TlCdCl3 (Imma), Se substituting for Cl (site 2 of 2), 1 in 18 / r²SCAN0 / theoretical widest gap near the Fermi level 2.400 eV / theoretical gap between filled and empty levels 2.400 eV / net spin moment of the cell 1 μB / largest spin moment on one atom 0.644 μB
MnFeB2 (Amm2), (010) surface, 4.3 Å film / r²SCAN+rVV10 / density of states within about 0.2 eV of the Fermi level 0.336 states/eV per atom / spin polarisation near the Fermi level 27.96 % / largest spin moment on one atom 3.328 μB
Mg3BN3 (P63/mmc) / vdW-DF3-opt1 / theoretical widest gap near the Fermi level 1.372 eV / theoretical gap between filled and empty levels 1.372 eV
WAlN₂ (P3m1), neutral aluminum vacancy defect (site 1 of 2), 32-atom cell / GGA-PBEsol / density of states within about 0.4 eV of the Fermi level 0.306 states/eV per atom
CoCuAl₃ (R3m), neutral cobalt vacancy defect, 35-atom cell, from the pure elements / GGA-PBEsol / formation energy 0.9 eV
LaNi₂Zn₅, (010)-oriented film, about 7 Å thick (on the ordered crystal's own axes), with Hg for the outermost Zn / optB88-vdW / theoretical band gap 0.0 eV
CsGeBiBr6 (P312) / r²SCAN / volume 42 Å³ per atom
Sc₅Ru₄Pt (P4/mmm) / GGA-PBEsol (remark: without LO-TO splitting) / highest zone-center phonon frequency 311 cm⁻¹
L12 Ni₃Ge, zinc replacing germanium, 1 in 8 / PET-MAD-S 1.6 (machine-learned potential) / substitution energy 0.4 eV
Zn3SSe2 (Cc), (010) surface, 5.9 Å film / GGA-PBEsol / ionization potential 5.7 eV
RhPCl₂ (P3m1) / HISS / theoretical smallest direct gap 4.058 eV
MnFeNi₆ (P4/mmm), neutral nickel vacancy defect (next to 4 Fe and 8 Ni), 32-atom cell / PBEsol+DMFT / largest lasting moment of a d shell in the paramagnet 3.428 μB / largest instantaneous moment of a d shell 3.610 μB
Ba2Sr3Nb4O15 (P3m1) / HSE06 / volume 14 Å³ per atom
EuGa₄(100) surface (I4/mmm), 4.3 Å film / HSE06 / work function 4.1 eV
Mg₂Co₃Ga(10-10) surface (P6₃/mmc), 4.2 Å film / PET-OMat-S (machine-learned potential) / surface energy 1.5 J/m²
Ti₃SiO (Cmcm), germanium replacing silicon, 1 in 6 / GGA-PBEsol / density of states within about 0.4 eV of the Fermi level 0.546 states/eV per atom
Cd₄SiGeSe₈ (Amm2) / HSE06 / median energy of the optical transitions 5.980 eV
FeCoPt₂(100) surface (I4/mmm), 3.8 Å film / BEEF-vdW / theoretical band gap 0.0 eV
Nb5Si3 (P63/mcm), Bi substituting for Si, 16.7% Bi / GGA-PBEsol (remark: doubtful: the average over energy may be far from the value at the Fermi level itself, and can even change the other way) / density of states within about 0.4 eV of the Fermi level 0.584 states/eV per atom
Sn₂TiO₄ (P4₂/mbc), lithium replacing tin, 1 in 8 / r²SCAN / theoretical widest gap near the Fermi level 0.951 eV / theoretical gap between filled and empty levels 0.000 eV [experimental value: undoped Sn2TiO4 (P42/mbc): band gap 1.5 eV (powder, surface photovoltage spectroscopy)]
TaNb₄Si₃ (C2/c), germanium replacing silicon (next to 8 Nb and 2 Si), 1 in 12 / HSE06 / density of states within about 0.4 eV of the Fermi level 0.402 states/eV per atom
Ca4Ir (Pm-3m), neutral Ca vacancy (12-fold site), 40-atom cell / r²SCAN / density of states within about 0.4 eV of the Fermi level 0.596 states/eV per atom
Sr₅SnSe₆ (C2/m) / r²SCAN / lattice constant a 7.652 Å / lattice constant b 13.25 Å / lattice constant c 7.650 Å / density 4.680 g/cm³ / mean distance to the nearest neighbour 3.106 Å / β of the conventional cell 109.5 °
Ag₂HgSeI₂ (Cmc2₁) / PBEsol+D3(BJ) (remark: doubtful: it includes the strain energy of another functional's geometry) / formation energy -0.3 eV per atom
La2Zn5Sn (P21/m), Ba substituting for La (15-fold site), 1 in 8 / HSE06 / density of states within about 0.4 eV of the Fermi level 0.399 states/eV per atom
BaScAu (P4/nmm), zirconium replacing scandium, 1 in 8 / r²SCAN / lattice constant a 4.885 Å / lattice constant c 7.590 Å / mean distance from the doped site to its 4 nearest neighbours 2.775 Å / change in volume per atom 0.051 %
SrSbS₂I(010) surface (P2₁/m), 15.7 Å film / HISS / theoretical smallest direct gap 2.919 eV
Hf₃SnS₈ (P2/m), free-standing 2D crystal, 1 layer / HISS / ionization potential 7.6 eV
MnFe₃PtNi₃(110) surface (P4mm), 5.5 Å film / HSE06 / net magnetic moment 2.1 μB per atom
Li3Ba2NbN4 (C2/c), neutral Ba vacancy, 60-atom cell, from the pure elements / r²SCAN+D3(BJ) / formation energy 5.1 eV
Ni₅Si(010) surface (Pmmn), 10.9 Å film / HSE03 (remark: doubtful: it includes the strain energy of another functional's geometry) / surface energy 1.7 J/m²
CaMgIn (I4/mmm), neutral hydrogen interstitial defect, 30-atom cell / r²SCAN / density of states within about 0.4 eV of the Fermi level 0.580 states/eV per atom